Crystal	Space group	System	expt.	Functional	Result
NbRu5CoAl5	I-4m2	at 12 GPa	-	r2SCAN	DOS near E_F (about ±0.4 eV) 0.491 states/eV per atom
Au5BiO5	C2/m	-	-	r2SCAN	DOS near E_F (about ±0.4 eV) 0.333 states/eV per atom
Al2Co3Mn	P-3m1	-	-	PBEsol+SOC	DOS near E_F (about ±0.4 eV) 0.609 states/eV per atom; maximum local spin moment 2.685 μ_B; maximum on-site orbital magnetic moment (absolute value) 0.016 μ_B
Ti3Ru2Ir	I4/mmm	+2.4% biaxial strain in the (001) plane	-	PBEsol	DOS near E_F (about ±0.4 eV) 0.871 states/eV per atom; strain energy per atom 17.94 meV per atom; average in-plane stress (tensile positive) 8.808 GPa
FePt9W2	P4/mmm	-	-	r2SCAN	DOS near E_F (about ±0.4 eV) 0.812 states/eV per atom; spin polarization near the Fermi level -49.92 %; Hill shear modulus 90.58 GPa; polycrystalline Young's modulus (Hill) 244.6 GPa; c11 362.4 GPa; c12 233.6 GPa
Mg2Ga	P-62c	-	-	r2SCAN	DOS near E_F (about ±0.4 eV) 0.312 states/eV per atom
La2NiO4	Cmce	-	ordered moment 1.7 μB (for Ni, roughly, by neutron diffraction)	PBEsol	DOS near E_F (about ±0.4 eV) 0.270 states/eV per atom; spin polarization near the Fermi level -42.60 %; maximum local spin moment 0.430 μ_B
Co4Pd4Pt5	I4/m	-	-	vdW-DF-cx+SOC	DOS near E_F (about ±0.4 eV) 1.183 states/eV per atom; maximum local spin moment 1.923 μ_B; maximum on-site orbital magnetic moment (absolute value) 0.071 μ_B